Calculated properties

- Rb$_2$Zn$_2$OS$_2$ [C2/m], neutral O vacancy, 28-atom supercell: HSE calculated largest E$_g$ near the Fermi energy 2.956 eV, calculated energy separation between the highest filled and lowest empty states 2.956 eV
- epsilon-gallium(II) selenide, substitutional Mg on the Se site (site 2 of 2), substituted fraction x = 1/16: rVV10 calculated largest E$_g$ near the Fermi energy 0.244 eV, calculated energy separation between the highest filled and lowest empty states 0.000 eV [lab value: undoped GaSe (P-6m2): band gap = 2.0 eV (300 K)]
- Y8Zn4Ge4AsN15 [Cm]: r2SCAN+rVV10 calculated largest E$_g$ near the Fermi energy 1.266 eV, calculated energy separation between the highest filled and lowest empty states 1.266 eV
- rhombohedral bismuth(III) telluride, substitutional Sc on the Bi site, substituted fraction x = 1/14: HSE12s calculated largest E$_g$ near the Fermi energy 1.119 eV, calculated energy separation between the highest filled and lowest empty states 1.119 eV [lab value: undoped Bi2Te3 (rhombohedral tetradymite, R-3m): band gap = 0.13 eV (earlier experiments)]
- magnesium cadmium zinc telluride (MgCdZn$_2$Te$_4$) [Amm2], substitutional Cu on the Zn site, substituted fraction x = 1/8: r²SCAN calculated largest E$_g$ near the Fermi energy 1.553 eV, calculated energy separation between the highest filled and lowest empty states 0.000 eV
- barium copper antimonide (BaCuSb) [P6$_3$/mmc]: HSEsol calculated largest E$_g$ near the Fermi energy 0.301 eV, calculated energy separation between the highest filled and lowest empty states 0.301 eV
- BaCa2Ti2H14 [I4/mmm], neutral Ti vacancy, 38-atom cell: DD-PBE0 calculated largest E$_g$ near the Fermi energy 3.093 eV, calculated energy separation between the highest filled and lowest empty states 3.093 eV
- Ga$_4$NP$_3$ [R3m], substitutional Se on the P site (site 2 of 3), substituted fraction x = 1/12: HSE calculated largest E$_g$ near the Fermi energy 0.231 eV, calculated energy separation between the highest filled and lowest empty states 0.000 eV
- β-vanadium(V) oxide: rVV10 calculated largest E$_g$ near the Fermi energy 1.445 eV, calculated energy separation between the highest filled and lowest empty states 1.445 eV [lab value: V2O5 (Pmmn): band gap = 2.1 eV]
- 2H β-CuCNS, substitutional Al on the Cu site, substituted fraction x = 1/18: r2SCAN0 calculated largest E$_g$ near the Fermi energy 1.451 eV, calculated energy separation between the highest filled and lowest empty states 0.000 eV, net magnetic moment of the simulation cell (spin only) 2 μB, maximum local spin moment 0.105 μB [lab value: undoped CuCNS (P63mc): band gap = 3.6 eV]
- ZrCl$_2$I$_2$ [P2/c], neutral I vacancy, 30-atom supercell: HSE06+D3(BJ) (remark: doubtful) calculated largest E$_g$ near the Fermi energy 1.535 eV
- bismuth indium oxide (Bi$_3$InO$_6$) [R$\bar{3}$], substitutional Tl on the In site (site 2 of 2), substituted fraction x = 1/4: HSE calculated largest E$_g$ near the Fermi energy 3.179 eV, calculated energy separation between the highest filled and lowest empty states 3.179 eV